DFT results

## tetragonal Al$_{3}$Ta [P4/mmm]
r²SCAN results
average volume per atom: 16 Å3/atom
experiment: Al3Ta (I4/mmm): volume 15.75 Å³/atom (293 K, diffraction)